Formula & Symmetry & observed & Functional & Result \\
\hline
Th₇Rh₃ & P6₃mc & a = 10.028, c = 6.293 Å (diffraction) & revPBE & lattice constant a 10.081 Å; lattice constant c 6.335 Å \\
rock-salt hafnium monocarbide & Fm3̄m & a = 4.65 Å (fcc) & revPBE & lattice constant a 4.671 Å \\